r2SCAN run on TiO2 [#227] finished: volume per atom = 24 Å³ per atom [observed: TiO2 (P42/mnm): volume 10.39 Å³/atom (300 K, diffraction)]
MACE-MPA-0 (machine-learned potential) run on In2AlBZrO6 [R3m] finished: volume per atom = 16 Å³ per atom